DFT results

| formula | space group | system | functional | remark | result | observed |
|---|---|---|---|---|---|---|
| NbSe2 | - | sheet, +1.2% uniaxial strain in its plane, at right angles to a shortest lattice vector | rSCAN | - | work function 5.7 eV | - |
| Br2Cl3F3 | No. 8 | -2.4% uniaxial strain parallel to [010] | PBE+D3(BJ) | - | E_strain 1.100 meV atom⁻¹; tension-positive uniaxial stress -0.366 GPa | - |
| CuGe3Te4 | No. 65 | at 4 GPa | PBE | - | density of states N(E) averaged over approximately EF ± 0.2 eV 0.380 states/eV per atom | - |
| FeNa5Ge2O8 | No. 5 | - | PBE+U | - | heat of formation -2.0 eV atom⁻¹ | - |
| α-germanium telluride | - | - | PBEsol | doubtful: the gap is so narrow that the bands may be inverted | effective mass of electrons 0.11 m_0 | - |
| 2H-lead iodide | - | under biaxial strain of -2.25% in the (0001) plane | PET-OMat-S+D3(BJ) (machine-learned potential) | - | atomic volume 41 Å³ per atom | unstrained PbI2 (P-3m1): volume = 41.79 Å³/atom (diffraction) |
| Li2H6SeSO10 | No. 1 | under biaxial strain of -0.8% in the (010) plane | HSEsol | - | calculated direct band gap 6.067 eV | - |
| W2MoN3 | No. 190 | under biaxial strain of +2% in the (11-20) plane | vdW-DF | - | density of states N(E) averaged over approximately EF ± 0.4 eV 0.460 states/eV per atom | - |
| CoCdO2 | No. 115 | - | LDA | not the ground state | atomic volume 13 Å³ per atom | - |
| lithium indium oxide (LiInO2) | No. 92 | - | PBEsol | - | θD from the mean sound velocity 302.4 K | - |
| HfSeS | No. 164 | under biaxial strain of -1.5% in the (0001) plane | LDA | - | E_strain 5.022 meV atom⁻¹; avg. in-plane stress (+ = tension) -2.372 GPa | - |
| aluminum chloride (AlCl3) | No. 12 | at 4 GPa | HSE06@PBE | - | calculated band gap Eg 6.3 eV | - |
| Ga2ZrSc | No. 47 | - | MACE-MPA-0 (machine-learned potential) | - | wavenumber of the lowest-lying optical phonon at the Brillouin zone centre (negative if imaginary) 96.01 cm⁻¹ | - |
| Hg2ClI | I4mm | +2% uniaxial strain along [110] | LDA | - | atomic volume 30 Å³ per atom | - |
| rock-salt lanthanum monosulfide | No. 225 | - | PBEsol | - | heat of formation -2.2 eV atom⁻¹ | formation enthalpy = -456 kJ/mol, or -2.363 eV/atom (298 K) |
| SnSiO4 | No. 3 | - | r²SCAN | doubtful: it includes the strain energy of another functional's geometry | heat of formation -2.3 eV atom⁻¹ | - |
| Sn4Ge2SeTe5 | No. 156 | under biaxial strain of -1.5% in the (0001) plane | SevenNet-0 (machine-learned potential) | - | E_strain 2.159 meV atom⁻¹; avg. in-plane stress (+ = tension) -0.767 GPa | - |
| In2AlGaMn2 | No. 99 | - | MACE-MPA-0 (machine-learned potential) | not the ground state | G_VRH 26.41 GPa; isotropic Young's modulus in the Voigt–Reuss–Hill (VRH) scheme 69.70 GPa; c11 102.8 GPa; c12 40.63 GPa; c13 40.47 GPa; c33 133.7 GPa | - |
| WMo3Se8 | P-6m2 | - | GFN1-xTB (tight binding) | - | atomic volume 20 Å³ per atom | - |
| Sr3BaSi4N8 | No. 8 | under biaxial strain of -1.5% in the (001) plane | CHGNet 0.3.0 (machine-learned potential) | - | atomic volume 14 Å³ per atom | - |
| B2 cesium bromide | - | - | PBE | - | mean high-frequency relative permittivity 2.926; static refractive index n(0) averaged over directions 1.711; extraordinary minus ordinary refractive index 0.000 | electronic permittivity = 2.78 (CsCl structure, 290 K), refractive index = 1.6974 (cubic, single crystal, at 589 nm, 298 K) |
| Cu2Cd2N | P4/mmm | - | PBEsol | - | atomic volume 15 Å³ per atom | - |
| In4Te2SeS | P3m1 | - | r²SCAN+rVV10 | - | effective mass of electrons 0.07 m_0 | - |
| pyrite-type copper disulfide | - | input geometry: Pbca | PBE+D3(BJ) | - | density of states N(E) averaged over approximately EF ± 0.4 eV 0.482 states/eV per atom; total-energy difference E − E_Pa-3 -1.55 meV atom⁻¹ | - |
| Sn2ZnMgO6 | No. 146 | - | PBE+D3 | - | heat of formation -1.9 eV atom⁻¹ | - |
| KScHf2O6 | P4/mmm | - | PBEsol | - | heat of formation -3.0 eV atom⁻¹ | - |
| AgCr2Te4 | No. 227 | under biaxial strain of +0.5% in the (001) plane | PBEsol | - | density of states N(E) averaged over approximately EF ± 0.4 eV 0.327 states/eV per atom; degree of spin polarisation around EF 37.90 %; largest local magnetic moment (spin contribution) 2.900 μB; E_strain 0.247 meV atom⁻¹; avg. in-plane stress (+ = tension) 0.319 GPa | - |
| L1₁-ordered PtCu | - | - | PBEsol | doubtful | density of states N(E) averaged over approximately EF ± 0.2 eV 0.416 states/eV per atom | - |
| AlTiSm2O6 | No. 148 | - | LAK | - | density of states N(E) averaged over approximately EF ± 0.2 eV 0.858 states/eV per atom; degree of spin polarisation around EF 99.99 %; largest local magnetic moment (spin contribution) 5.158 μB | - |
| SnAuIn3 | No. 8 | - | PBE | - | density of states N(E) averaged over approximately EF ± 0.2 eV 0.402 states/eV per atom | - |
| Ti5Zr | No. 187 | at 10 GPa | PBEsol | - | density of states N(E) averaged over approximately EF ± 0.2 eV 0.947 states/eV per atom | - |
| titanium orthosilicate (TiSiO4) | No. 82 | - | PBE | without LO-TO splitting | top zone-centre optical mode 1054 cm⁻¹ | - |